Task: estimate the PBE0 result for Sr4V2O4(Se2O5)(SeO3)4 (space group Fdd2).
Answer: formation energy -1.82 eV per atom

Task: estimate the vdW-DF2 result for B20 RuGe (space group P213).
Answer: formation energy -0.02 eV per atom

Q: What does HSE06 hybrid DFT give for Rh₂Si (space group Pnma)?
A: The formation energy is -0.89 eV per atom.

Q: What does revPBE give for AlB2-type HfB2 (space group P6/mmm)?
A: The formation energy is -0.99 eV per atom.
Experiment gives HfB2 (P6/mmm) a formation enthalpy of -329 kJ/mol, or -1.14 eV/atom (298 K).

Task: estimate the HSE06 hybrid DFT result for green phase CuYb₂BaO₅.
Answer: formation energy -2.64 eV per atom

Q: What does revTPSS give for tetragonal BiOCl (space group P4/nmm)?
A: The formation energy is -1.33 eV per atom.
Measurements on it find a formation enthalpy of -366.9 kJ/mol (tetragonal, 298 K).

Q: What does vdW-DF-cx give for Bi₂Sr₂O₅ (space group Pnma)?
A: The formation energy is -2.06 eV per atom.

Task: estimate the r2SCANh result for zinc blende HgSe (space group F4̄3m).
Answer: formation energy -0.29 eV per atom
Measurements on HgSe (F-43m) find a formation enthalpy of -58 kJ/mol, or -0.301 eV/atom (α, 298 K, average of high-temperature measurements, third law vapour pressure).

Task: estimate the vdW-DF3-opt2 result for chalcopyrite CdSiP₂.
Answer: formation energy -0.20 eV per atom
In the lab, CdSiP2 (I-42d) shows a formation enthalpy of -108.8 kJ/mol.

Q: What does r2SCAN meta-GGA give for HfGeO₄ (space group I4₁/a)?
A: The formation energy is -2.83 eV per atom.

Task: estimate the r2SCAN+D3 result for GaCl₃ (space group C2/m).
Answer: formation energy -1.35 eV per atom
Experimentally, GaCl3 (C2/m) has a formation enthalpy of -525 kJ/mol (298 K, thermochemical tables).

Q: What does r2SCAN0 give for K4Nb6O17 (space group Pna21)?
A: The formation energy is -2.83 eV per atom.